Simulation summary

mBEEF gives NbPt2S2Se4 (space group P3m1) (remark: doubtful: it includes the strain energy of another functional's geometry) a ΔHf of -0.5 eV per atom.
MACE-MPA-0 (machine-learned potential) gives TaIrCoAl (space group R3m) a ΔHf of -0.6 eV per atom.
DFT-HSE06 predicts that Ba2PdO4 (space group Cmmm) has a ΔHf of -1.7 eV per atom.
DFT-r2SCAN gives Sc3GaAl2N6 (space group P-3m1) a ΔHf of -1.5 eV per atom.
DFT-PBEsol gives SrLa (space group P-3m1) a ΔHf of 0.1 eV per atom.
DFT-r2SCAN gives rock-salt SnSb (space group Fm-3m) a ΔHf of 0.0 eV per atom.
DFT-PBEsol predicts that pyrargyrite (silver orthothioantimonite) has a ΔHf of -0.1 eV per atom. Measurements on it find a formation enthalpy of -141 kJ/mol (at 298 K, by electromotive force measurements).
DFT-r2SCAN predicts that ScTaC2 (space group R-3m) has a ΔHf of -0.9 eV per atom.
r2SCAN+rVV10 predicts that VPb2Cl6 (space group C2/m) has a ΔHf of -1.5 eV per atom.
MACE-MPA-0 (machine-learned potential) gives Ni5PtRh2 (space group I4/mmm) a ΔHf of 0.0 eV per atom.
DFT-r2SCAN predicts that BeCuSb (space group R-3m) has a ΔHf of 0.1 eV per atom.
RPA@r2SCAN gives InAl2As2P (space group P3m1) a ΔHf of -0.5 eV per atom.
DFT-HSE06 gives Si3Sb4 (space group P63/m) a ΔHf of 0.4 eV per atom.
DFT-PBEsol predicts that Mg2CdZnSeS3 (space group Pm) has a ΔHf of -1.0 eV per atom.
DFT-PBEsol predicts that Ba3Sr (space group I4/mmm) has a ΔHf of 0.0 eV per atom.
DFT-HSE06 predicts that Sr3PdAs4 (space group Immm) has a ΔHf of -1.0 eV per atom.
DFT-HSE06 gives FrRb3Br4 (space group Cmmm) a ΔHf of -1.9 eV per atom.
DFT-HSE06 gives RbLiAg2Te2 (space group P-3m1) a ΔHf of -0.7 eV per atom.
DFT-PBEsol gives K2Na2SeTe (space group P4mm) a ΔHf of -1.0 eV per atom.
DFT-HSE06 predicts that TaMnFeSn (space group F-43m) has a ΔHf of 0.4 eV per atom.
DFT-r2SCAN gives PbGe4 (space group R3m) a ΔHf of 0.2 eV per atom.
DFT-r2SCAN gives LaZn2Sb (space group P4/mmm) a ΔHf of -0.5 eV per atom.
DFT-PBEsol predicts that RuWCN (space group Pmn21) has a ΔHf of 0.0 eV per atom.
vdW-DF-cx gives FeCu3C6N6 (space group P-31m) (remark: doubtful: it includes the strain energy of another functional's geometry) a ΔHf of 0.3 eV per atom.
DFT-r2SCAN predicts that ZnYScAl (space group F-43m) has a ΔHf of -0.4 eV per atom.
DFT-PBEsol predicts that InGe2Sb (space group I-42d) has a ΔHf of 0.1 eV per atom.
DFT-r2SCAN predicts that GaAl2PBi2 (space group Imm2) has a ΔHf of -0.2 eV per atom.
MS2 predicts that Ba2LaAsO6 (space group Fm-3m) (remark: doubtful: it includes the strain energy of another functional's geometry) has a ΔHf of -2.7 eV per atom.
DFT-r2SCAN gives KIrTe2 (space group P-3m1) a ΔHf of -0.7 eV per atom.
rVV10 predicts that SnPbCl2I2 (space group P-1) has a ΔHf of -1.1 eV per atom.
MACE-MPA-0 (machine-learned potential) predicts that RbGaH (space group R-3m) (remark: doubtful: it relaxed to a cell whose proportions differ from the given one's by over 8%) has a ΔHf of -0.2 eV per atom.
optB88-vdW predicts that BaGe2O5 (barium digermanate) (space group C2/c) (remark: doubtful: it includes the strain energy of another functional's geometry) has a ΔHf of -2.1 eV per atom.